DFT results

formula, space group, case, method, result, measured
2H graphite (C), -, at 8 GPa, LDA, atomic volume 7.6 Å3/atom, C (P63/mmc) at ambient pressure: volume = 8.82 Å³/atom (diffraction)
rock-salt BaS, "Fm-3m, #225", -, PW91, calculated smallest direct gap 2.417 eV, "smallest direct gap = 3.94 eV (NaCl type, single crystal, 2 K, direct gap at X point)"
fcc Ir, -, at 12 GPa, PBEsol, bulk modulus B0 449 GPa, "Ir (fcc, Fm-3m) at ambient pressure: bulk modulus = 355 GPa"
1T-SnS2, -, +0.5% biaxial strain in the (0001) plane, PBE0@PBE, calculated bandgap 2.68 eV, "unstrained SnS2 (hexagonal, P-3m1): band gap = 2.3 eV"